{"compound": "AlN", "space_group": "P-6m2", "method": "DFT (PBEsol)", "cell volume per atom [Å3/atom]": 8.8, "expt.": "AlN (P63mc): volume = 10.43 Å³/atom (diffraction)"}